| Formula | Symmetry | Case | lab value | Method | Remark | Result |
|---|---|---|---|---|---|---|
| AlAsSe | Pm, #6 | - | - | r2SCAN+rVV10 | - | E_f -0.6 eV per atom |
| TlAuS2 | P4_2/m, #84 | (211) slab | - | HSE06, as a correction to r2SCAN+rVV10 | a learned potential puts a cut that couldn't be used 0.07 J/m² lower | E_vac − E_VBM (HSE06) 6.75 eV; E_vac − E_CBM (HSE06, most stable face) 4.28 eV |
| Sc5AsS6 | P1, #1 | - | - | r2SCAN meta-GGA | - | shear modulus μ 45 GPa; tensile modulus 110 GPa |
| KCuO | I4_1/acd, #142 | - | KCuO (I-4m2): volume 19.82 Å³/atom (diffraction) | HSE06 hybrid DFT | - | mean atomic volume 20 A^3/atom |
| Bi6MoO9Cl6 | C2/m, #12 | - | - | r2SCAN+D4 | - | calculated energy band gap 2.5 eV |
| CuAlGeSiP4 | I-4, #82 | - | - | HSE06 hybrid DFT | - | calculated energy band gap 1.1 eV |
| Ba20Ca20Mg19Si3P38 | Cm, #8 | - | - | LAK | - | E_f -1.2 eV per atom |
| Pt7AuSb16 | P-1, #2 | - | - | r2SCAN+rVV10 | - | net magnetization 0.0 μB/atom |